Simulation summary

r2SCAN+D3(BJ) predicts that triclinic C16H4F6P2S2 (space group P-1) (remark: doubtful: two programs disagree under rVV10) has a lattice constant a of 3.808 Å.
r²SCAN gives tetragonal Ir-Rh-Cd compound IrRh6Cd (space group P4/mmm) an elastic modulus C44 of 140.6 GPa, a Hill-averaged Poisson ratio of 0.281, a polycrystalline longitudinal sound velocity of 5.589 km s⁻¹, an isotropic aggregate VS of 3.087 km s⁻¹ and a Debye temperature from elastic constants of 421.1 K.
PBEsol gives monoclinic Au2InSeS2 (space group Cc) a heat of formation of -0.19 eV per atom.
HSE12s predicts that trigonal CsMnFeCl6 (cesium manganese iron chloride) (space group P-31c) (remark: not the ground state) has a max. atomic spin moment ms of 4.659 μ_B.
vdW-DF3-opt2 gives orthorhombic Mg2NiO4 (magnesium nickel oxide) (space group Cmmm) a calculated E_gap of 1.17 eV.
PBEsol gives monoclinic Al5PAs3Sb (space group C2) (C2 order with 50% unlike pairs) a direction-averaged hole mass mh (harmonic mean) of 0.248 m0, a G_Hill of 37.86 GPa, a Young's modulus E in the Hill approximation of 96.28 GPa, a highest phonon frequency at q = 0 for the cell used in the calculation of 413.8 cm⁻¹, a relative energy taking the Imm2 atomic ordering with 20% unlike-species pairs as zero of -2.894 meV/atom and a Hill-averaged Poisson ratio of 0.271.
rVV10 gives monoclinic C4Te6 (space group P21/c) (at 4 GPa) a lowest ω_opt(Γ) (< 0 if imaginary) of 32.52 cm⁻¹.
PBEsol predicts that orthorhombic Ti-Mn-Ru compound Ti4Mn3Ru (space group Pmmm) has a volume of 13.1 Å³ per atom.
HSE06 gives tetragonal Ag2Bi2ZrO4Se2 (space group I4/mmm) (-0.75% biaxial strain in the (001) plane) (remark: doubtful) an optical extinction coefficient at a wavelength of 589 nm of 0.224.
PET-OMAD-S (machine-learned potential) gives monoclinic Hg2SiGe2 (space group Cm) a volume of 23.4 Å³ per atom.
BLYP predicts that TaW6Cu (space group P4/mmm) (remark: doubtful: it includes the strain energy of another functional's geometry) has a heat of formation of 0.20 eV per atom.
r2SCAN+SOC predicts that orthorhombic Ta-Ag compound Ta5Ag3 (space group Cmm2) has a near-Fermi-level density of states (DOS, window half-width ≈ 0.2 eV) of 0.851 states/eV per atom.
r²SCAN predicts that trigonal Ir-Cu-Al compound IrCu2Al3 (space group P-3m1) has a density ρ of 8.429 g/cm^3, an average nearest-neighbour interatomic distance of 2.562 Å, a lattice constant a of 4.200 Å, a length of lattice vector c of 5.162 Å and an average Ir-site bond length (8 nearest neighbors) of 2.580 Å.
HSE06 predicts that cubic perovskite KUO3 has a heat of formation of -3.17 eV per atom. Experimentally, it has a formation enthalpy of -1522.9 kJ/mol (powder, 298.15 K, solution calorimetry).
LDA gives triclinic C14H16Cl2N2O6 (space group P-1) (at 8 GPa) a calculated minimum direct band gap of 1.252 eV.
r²SCAN predicts that tetragonal Ru-Pt-Ni-Al compound RuPtNi3Al5 (space group P4mm) has a near-Fermi-level density of states (DOS, window half-width ≈ 0.2 eV) of 0.397 states/eV per atom.
r²SCAN gives Rh5Cu2 (space group Immm) (+2.4% uniaxial strain along [001]) (remark: doubtful: the average over energy may be far from the value at the Fermi level itself, and can even change the other way) a near-Fermi-level density of states (DOS, window half-width ≈ 0.2 eV) of 1.257 states/eV per atom.
PBEsol gives monoclinic VWSe3Te (space group C2/m) a near-Fermi-level density of states (DOS, window half-width ≈ 0.4 eV) of 0.493 states/eV per atom.
LDA gives Hf5Mn4Ru (space group P4/mmm) (remark: doubtful) a compression modulus of 184 GPa.
PBEsol predicts that monoclinic KLiPb2S3 (potassium lithium lead sulfide) (space group Cm) has a conduction-band effective mass of 0.64 m0.
TASK predicts that trigonal RbLiMoO4 (rubidium lithium molybdenum oxide) (space group P31c) has a calculated E_gap of 5.59 eV.
r²SCAN predicts that tetragonal Pd6Si (palladium silicide) (space group P4/mmm) (on the lattice of Au6Si) has a compression modulus of 66 GPa.
r2SCAN+D3(BJ) gives monoclinic C5H5Br3GaN (space group P21/c) a volume of 16.3 Å³ per atom. Experimentally, C5H5Br3GaN (P21/c) has a volume of 16.45 Å³/atom (123 K, diffraction).
r²SCAN predicts that Mg3PN3 (space group P63/mmc) has a G_Hill of 52.25 GPa, a Young's modulus E in the Hill approximation of 134.7 GPa, an elastic modulus C11 of 143.2 GPa, an elastic modulus C12 of 86.68 GPa, an elastic modulus C13 of 74.59 GPa and an elastic modulus C33 of 207.8 GPa.